Computed values

compound & space group & system & functional & remark & result & expt. \\
\hline
stannic bromide (SnBr4) & P-43m, cubic & - & DFT-LDA & - & Hill-averaged shear modulus G_H 5.55 GPa; Young's modulus (Voigt–Reuss–Hill average) 14.19 GPa; second-order elastic constant C11 15.85 GPa; second-order elastic constant C12 8.06 GPa; second-order elastic constant C44 7.03 GPa & - \\
zinc-blende SiGe & F-43m & - & Tersoff (force field) & - & Hill-averaged shear modulus G_H 56.96 GPa; Young's modulus (Voigt–Reuss–Hill average) 140.1 GPa; relative energy E_rel (reference: R-3m structure) 2.24 meV per atom & - \\
ordered ZrSb1.25P0.75 & Pm, monoclinic & - & PET-OMat-S (machine-learned potential) & - & Hill-averaged shear modulus G_H 35.77 GPa; Young's modulus (Voigt–Reuss–Hill average) 92.81 GPa & - \\
Ru2NiAl & Fm-3m & - & SevenNet-l3i5 (machine-learned potential) & - & Hill-averaged shear modulus G_H 56.79 GPa; Young's modulus (Voigt–Reuss–Hill average) 157.8 GPa; second-order elastic constant C11 269.7 GPa; second-order elastic constant C12 222.2 GPa; second-order elastic constant C44 100.5 GPa; Hill-averaged Poisson ratio 0.390 & - \\
fcc metallic silver & - & - & PET-OMAD-S (machine-learned potential) & - & Hill-averaged shear modulus G_H 40.62 GPa; Young's modulus (Voigt–Reuss–Hill average) 108.8 GPa; second-order elastic constant C11 148.2 GPa; second-order elastic constant C12 94.60 GPa; second-order elastic constant C44 53.71 GPa; Hill-averaged Poisson ratio 0.339 & shear modulus 29 GPa (fcc), Young's modulus 79 GPa (fcc), C11 122.2 GPa (single crystal), C12 90.7 GPa (fcc, single crystal, 298 K, adiabatic), C44 46.12 GPa (single crystal, 293 K, adiabatic), Poisson's ratio 0.38 (fcc) \\
HfKLaO4 & P4/nmm, tetragonal & - & MACE-MPA-0 (machine-learned potential) & - & Hill-averaged shear modulus G_H 39.11 GPa; Young's modulus (Voigt–Reuss–Hill average) 100.5 GPa; second-order elastic constant C11 154.0 GPa; second-order elastic constant C12 22.08 GPa; second-order elastic constant C13 57.94 GPa; second-order elastic constant C33 114.6 GPa & - \\
AgAuSe & Cmcm, orthorhombic & - & SevenNet-0 (machine-learned potential) & - & Hill-averaged shear modulus G_H 9.71 GPa; Young's modulus (Voigt–Reuss–Hill average) 26.62 GPa; Hill-averaged Poisson ratio 0.370; longitudinal sound speed in the polycrystalline material 2.296 km s⁻¹; transverse elastic wave velocity in the polycrystal 1.042 km s⁻¹; elastic-constant Debye temperature T_D 121.7 K & - \\
Ga5P3As2 & R3m & - & MACE-MPA-0 (machine-learned potential) & - & Hill-averaged shear modulus G_H 40.21 GPa; Young's modulus (Voigt–Reuss–Hill average) 102.5 GPa; second-order elastic constant C11 134.9 GPa; second-order elastic constant C12 49.45 GPa; second-order elastic constant C13 42.14 GPa; second-order elastic constant C33 143.7 GPa & - \\
RbNaBi2F8 & P2/m & - & DFT (PBEsol) & - & Hill-averaged shear modulus G_H 21.08 GPa; Young's modulus (Voigt–Reuss–Hill average) 55.14 GPa & - \\
NiAl & R-3m & started as CuPt type & PET-OMAD-S (machine-learned potential) & - & Hill-averaged shear modulus G_H 60.82 GPa; Young's modulus (Voigt–Reuss–Hill average) 159.0 GPa; second-order elastic constant C11 218.2 GPa; second-order elastic constant C12 95.52 GPa; second-order elastic constant C13 70.97 GPa; second-order elastic constant C33 335.1 GPa & NiAl (Pm-3m): shear modulus 70 GPa (single crystal, aggregate average of measured single-crystal constants), Young's modulus 184 GPa (single crystal, aggregate average of measured single-crystal constants) \\
Ag7AuInPb & Pm, monoclinic & - & MACE-MPA-0 (machine-learned potential) & - & Hill-averaged shear modulus G_H 12.64 GPa; Young's modulus (Voigt–Reuss–Hill average) 35.51 GPa; Hill-averaged Poisson ratio 0.405; longitudinal sound speed in the polycrystalline material 2.744 km s⁻¹; transverse elastic wave velocity in the polycrystal 1.096 km s⁻¹; elastic-constant Debye temperature T_D 135.9 K & - \\
AgOTeY & P3m1, trigonal & - & MACE-MPA-0 (machine-learned potential) & doubtful: it relaxed to a cell whose proportions differ from the given one's by over 8% & Hill-averaged shear modulus G_H 10.15 GPa; Young's modulus (Voigt–Reuss–Hill average) 28.73 GPa; second-order elastic constant C11 84.12 GPa; second-order elastic constant C12 63.18 GPa; second-order elastic constant C13 41.14 GPa; second-order elastic constant C33 63.01 GPa & - \\